## NaTlS3 (Cm)
r2SCAN+rVV10 results
magnetization M: 0.00 Bohr magnetons per atom

## Ag₂Cu₂S₄Ti (I4̄2m), carriers: both
a model fitted to full electron-phonon transport (PBEsol, on bands fitted to HSE06's) results
n-type PF_max (averaged over directions, model fitted to full electron-phonon matrix elements): 4.5 μW/(cm K²)

## (111) Cu₂MgSe₃SiTe surface (Cm)
r²SCAN results
surface energy σ: 0.43 J/m^2

## CKN₅O₂ (P2₁/c)
r²SCAN results
average volume per atom: 14.0 Å^3/atom
observed: volume = 13.94 Å³/atom (200 K, diffraction)

## A-site-ordered perovskite Cr₄LaMn₃O₁₂
HSE06 results
theoretical smallest valence-to-conduction band separation at the same k-point: 3.37 eV

## ScNb3C4 (Cmmm)
r²SCAN results
spectral bandwidth of optical hyperbolicity: 0.00 eV
C*ab: 7
L*: 68
redness (a*): -3
yellowness (b*): -6
minimum plasma energy over polarizations: 4.94 eV

## orthorhombic O₃SiZn pyroxene
r2SCANh, of the electrons alone, at long wavelengths results
linear birefringence: 0.033
n: 1.721
observed: O3SiZn (amorphous): refractive index = 1.65 (at 589 nm)

## (130) MgO₂Zn surface (Pmc2₁)
r²SCAN results
surface energy σ: 1.33 J/m^2

## N₂SrTi (P4/nmm)
HSE06 results
theoretical smallest valence-to-conduction band separation at the same k-point: 1.94 eV
bandgap calculated with spin–orbit coupling (SOC): 1.92 eV
observed: band gap = 1.63 eV (polycrystal, optical absorption edge)

## Ga₂SbSe₄ (P4/nnc)
HSE06+D3 results
theoretical E_gap: 2.43 eV

## GdB (Cmcm)
r²SCAN results
theoretical density: 7.30 g/cm3
decomposition energy (negative if stable): 11 meV atom⁻¹
cohesive energy of the solid: 5.53 eV atom⁻¹
density of states at the Fermi level: 0.44 per eV per atom

## Ti5ON4 (Immm)
anisotropic Eliashberg theory in PBEsol results
anisotropic Eliashberg Tc: 20.1 K

## Ca₂O₄Zr (Pbam)
r²SCAN results
theoretical density: 4.23 g/cm3
decomposition energy (negative if stable): -7 meV atom⁻¹
cohesive energy of the solid: 6.52 eV atom⁻¹

## MoTa₂Ti (Immm)
anisotropic Eliashberg theory in r2SCAN results
r2SCAN superconducting critical temperature from the anisotropic Eliashberg equations: 4.2 K

## CsErZnTe3 (Cmcm)
r²SCAN results
G-modulus: 13 GPa
E-modulus: 33 GPa

## tsumoite (BiTe)
rev-vdW-DF2 results
average volume per atom: 34.9 Å^3/atom
observed: volume = 33.89 Å³/atom (diffraction)

## chalcopyrite LiGaTe2 (I-42d)
r²SCAN results
a-axis lattice thermal conductivity at 300 K (r2SCAN, phonon BTE): 5.76 W/mK
phonon thermal conductivity along b at 300 K from r²SCAN Boltzmann transport calculations: 5.76 W/mK
lattice contribution to the c-axis thermal conductivity at 300 K from Boltzmann transport theory at the r2SCAN level: 8.18 W/mK
r2SCAN BTE mean free path Λ50 at 50% thermal conductivity accumulation at 300 K: 133.8 nm
isotopically pure average lattice thermal conductivity at 300 K (r2SCAN, BTE): 6.78 W/mK
r2SCAN BTE 4ph share of heat-carrying phonon scattering at T = 300 K: 19.0 %

## La2Al7 (C2/m)
r²SCAN results
formation energy per atom: -0.38 eV atom⁻¹

## CaTe3O8 (C2/c)
r²SCAN results
magnetization M: 0.00 Bohr magnetons per atom

## AlGeTe (R3̄m)
HSE06+D3 results
phonon thermal conductivity along a at 300 K from the BTE with HSE06 force constants: 25.22 W/mK
κ_lat along the b axis at 300 K from the phonon Boltzmann equation in HSE06: 25.22 W/mK
HSE06 lattice thermal conductivity κ_lat in the c direction at 300 K from the phonon Boltzmann equation: 3.44 W/mK
four-phonon scattering rate normalized to the total rate for heat-carrying phonons at 300 K (BTE at the HSE06 level): 10.2 %
lattice thermal conductivity along the most conductive direction at 300 K from the Boltzmann transport equation with HSE06: 25.22 W/mK
phonon MFP at 50% of cumulative κL at 300 K from the HSE06 Boltzmann transport equation: 85.3 nm

## rock salt CaTe (Fm3̄m), temperature: 300, mass of: Ca, mass: 118.0
Boltzmann equation in r2SCAN, with Ca's mass set to 118 results
directionally averaged κL at 300 K from the r2SCAN phonon BTE with one element's mass altered: 9.85 W/mK
largest principal value of the r2SCAN BTE lattice thermal conductivity tensor at 300 K with the mass of one element artificially altered: 9.85 W/mK
lowest directional κL at 300 K (r2SCAN, phonon BTE, mass of one element altered): 9.85 W/mK
ratio of maximum to minimum directional lattice thermal conductivity at 300 K from the Boltzmann transport equation with r2SCAN and an altered atomic mass for one element: 1.00
direction-averaged κL at 300 K without isotope scattering (r2SCAN phonon BTE, modified atomic mass for one element): 10.31 W/mK
mean relative phonon linewidth at 300 K (BTE, r2SCAN, one element's mass changed): 0.96 %

## Ag₃Cl₄Cu (Pmn2₁)
an optimally tuned hybrid with spin-orbit coupling results
theoretical E_gap: 2.90 eV

## AgHg₂InSe₄ (I4̄2m), temperature: 300
Boltzmann equation in the hybrid HSE06 results
mode-averaged relative phonon linewidth ⟨Γ/ω⟩ (HSE06 + BTE, 300 K): 4.75 %
off-diagonal fraction κOD/κL at 300 K from phonon Boltzmann transport at the HSE06 level: 9.77 %

## Al₂MgO₄ spinel (Fd3̄m)
DD-RSH-CAM results
theoretical bandgap difference (lowest direct − fundamental, DD-RSH-CAM): 0.00 eV